How well do first-principles methods describe EuHgSnS4 (Ama2)?

### Band gap
| source | value | notes |
|---|---|---|
| r2SCAN+rVV10 | 0.19 eV | calculated |
| DFT-HSE06 | 1.59 eV | calculated |
| expt. | 2.14 eV | UV-vis-NIR diffuse reflectance |